Computed values

At the hybrid DFT (HSE06) level, orthorhombic TaAg2KSe4 in Ama2, no. 40 shows a calculated electronic band gap of 2.4 eV.

At the r2SCAN+U level, Cr3O5 in C2/m shows a total magnetic moment per atom of 0.0 μB/atom.

At the DFT (r2SCAN) level, hexagonal FeHfGe in P-62m, no. 189 shows an E_f of -0.5 eV/atom.

According to r2SCAN+U, trigonal WCr2O6 in P312, no. 149 has a mass per unit volume of 6.90 g/cm³. Experimentally, WCr2O6 (P42/mnm) has a density of 6680 kg/m³.

At the hybrid DFT (HSE06) level, NbTeBr3 in P2/c shows a calculated lowest direct bandgap of 1.68 eV.

At the DFT (r2SCAN) level, tetragonal Hg2MgCa6 in I4/mcm, no. 140 shows an E_f of -0.3 eV/atom.

According to hybrid DFT (HSE06), monoclinic Tl2Te5 in C2/m, no. 12 has a calculated lowest direct bandgap of 0.47 eV.

At the derived from a Pourbaix diagram (r2SCAN+U, with tabulated energies of ions and oxides) level, Co2CdO4 spinel shows a maximum Pourbaix decomposition energy per Co atom at pH 14 from 0.6 to 1.5 V of 0.19 eV.

At the DFT (r2SCAN) level, hexagonal IrRe3Hf2 in P6_3/mmc, no. 194 shows a mass per unit volume of 18.10 g/cm³, a decomposition energy (negative if stable) of 64 meV per atom, an atomization energy per atom of 7.61 eV/atom and a N(E_F) of 0.70 per eV per atom.

At the DD-r2SCANH with spin-orbit coupling level, rhombohedral SrSO3 in R3m, no. 160 shows a calculated electronic band gap of 6.2 eV.

At the DFT (r2SCAN) level, BaLu2O4 in Fd-3m shows a cell volume per atom of 17 Å3/atom.

According to r2SCAN+U, orthorhombic WLiF4 in Cmmm, no. 65 has a cell volume per atom of 12 Å3/atom.

According to r2SCAN+U, orthorhombic Co3OF4 in Cmcm, no. 63 has a max. atomic moment of 2.59 Bohr magnetons, a spontaneous magnetization of 0.00 T and a min(E_non-FM) − E_FM of -26 meV per magnetic atom.

At the DFT (r2SCAN) level, CsAgO in I4/mmm shows a calculated electronic band gap of 1.9 eV.

According to DFT (r2SCAN), rhombohedral IrLi6O6 in R-3, no. 148 has an E_f of -1.8 eV/atom.

According to r2SCAN+rVV10, hexagonal PbBa2Cl6 in P-62m, no. 189 has a mass per unit volume of 4.70 g/cm³, a decomposition energy (negative if stable) of 4 meV per atom and an atomization energy per atom of 4.22 eV/atom.